Calculated properties

Within r2SCAN+rVV10, Cs₂Y₂Te₃Se in P3m1 is found to have an electron effective mass mn* (density of states) of 1.2 m0, an effective conduction band density of states (300 K) of 3.3e+19 per cm³, an E_CB2 − E_CB1 of 0.21 eV, a mh of 0.64 m0, a mh* (DOS) of 1.6 m0 and an effective density of states for holes at room temperature of 5.1e+19 per cm³.
Within r2SCAN+rVV10, Cs₄SrSn₃Br₁₂ in Im3̄m is found to have a theoretical bandgap of 1.7 eV.
Within DFT (r2SCAN), double perovskite Ba₂LuRuO₆ is found to have a max. atomic-sphere spin moment ms of 1.56 μB. Measurements on it find an ordered moment of 2.43 μB (for Ru, with the magnetic form factor of Zr⁺, at 5 K, by neutron diffraction, on a powder).
Ce3GeO8 in I-42m was studied in DFT (r2SCAN), where its basal-plane hole effective mass equals 4.3 m0 and its c-axis hole mass mh,c equals 1.3 m0.